Calculated properties

Crystal & Space group & System & Functional & Remark & Result & lab value \\
\hline
hexagonal intermetallic Ru$_{7}$Al & P$\bar{6}$m2 & - & r2SCAN+SOC & - & D(E) averaged from about 0.2 eV below to about 0.2 eV above E$_{F}$ 0.760 states/eV per atom & - \\
La2CrCoO6 & R-3 & - & HSE03 & - & calculated band gap 1.59 eV & - \\
CrSi2-type tantalum digermanide & - & - & r2SCAN-L & - & calculated band gap 0.00 eV & band gap = 0 eV (C40, a metal, no gap) \\
Ti3Sn & Pm-3m & - & r²SCAN & - & cell length a 4.155 Å; mass density 6.074 g/cm³; average nearest-neighbor distance ⟨d$_{NN}$⟩ 2.938 Å; average bond length from Ti to its 12 closest atoms 2.938 Å & Ti3Sn (P63/mmc): density = 6 g/cm³ \\
monoclinic CsRbH$_{2}$S$_{2}$ & Pm & biaxially strained by +1.5% in the (100) plane, cell otherwise fixed & PBEsol & - & wavenumber of the lowest-lying optical phonon at the Brillouin zone centre (negative if imaginary) 24.01 cm-1 & - \\
trigonal Hf$_{2}$SnSSe$_{5}$ & P3m1 & - & PET-OMAD-S+D3(BJ) (machine-learned potential) & - & elastic constant C$_{44}$ 17.54 GPa; isotropic Poisson ratio (VRH) 0.237 & - \\
wurtzite ZnTe & P63mc & - & SCAN & doubtful: it includes the strain energy of another functional's geometry & energy relative to zinc blende 7.29 meV per atom & - \\
triclinic Cu$_{2}$CdSiSeSTe$_{2}$ & P1 & - & MACE-MPA-0 (machine-learned potential) & - & heat of formation -0.31 eV atom⁻¹ & - \\
orthorhombic Ti$_{2}$AlSiGe & Imm2 & lattice fixed to that of Hf$_{2}$AlSiGe & r²SCAN & without LO-TO splitting & highest Γ-point phonon frequency 407 cm-1 & - \\
hexagonal vanadium nitride V$_{3}$N & P6$_{3}$22 & - & PBEsol & without LO-TO splitting & highest Γ-point phonon frequency 713 cm-1 & - \\
cubic copper(II) sulphide (CuS) & F$\bar{4}$3m & - & WC & - & mean atomic volume 17.1 Å³ per atom & CuS (P63/mmc): volume = 16.82 Å³/atom (55 K, diffraction) \\
tetragonal MgAlGaSnAs$_{4}$ & I$\bar{4}$ & 3 GPa & MACE-MPA-0 (machine-learned potential) & without LO-TO splitting & highest Γ-point phonon frequency 344 cm-1 & - \\
cubic FrCsAgInCl$_{6}$ & F$\bar{4}$3m & - & r²SCAN & - & cell length a 10.55 Å; mass density 4.477 g/cm³; average nearest-neighbor distance ⟨d$_{NN}$⟩ 2.799 Å & - \\
ZnAs2 & Pna21 & - & LDA & - & mean atomic volume 22.5 Å³ per atom & ZnAs2 (P21/c): volume = 23.29 Å³/atom (diffraction) \\
tetragonal barium cobalt rhodium germanide BaCoRhGe$_{2}$ & I$\bar{4}$m2 & - & optB86b-vdW & - & mean atomic volume 20.1 Å³ per atom & - \\
hexagonal zirconium gold gallium nitride Zr$_{4}$AuGaN$_{2}$ & P$\bar{6}$m2 & - & HSE06 & - & calculated band gap 0.00 eV & - \\